DFT results

r²SCAN with independent particles and HSE06's gap, where absorption reaches 1 per μm predicts that LuBi3O6 (Ia-3, cubic) (remark: by direct transitions alone, 0.07 eV above the indirect gap) has an optical absorption edge taken at α = 1 μm⁻¹ of 3.59 eV.
r²SCAN+rVV10 predicts that HoAgS2 (R-3m) has a mean atomic volume of 20.9 Å^3/atom. As measured, HoAgS2 (P21) has a volume of 21.78 Å³/atom (diffraction).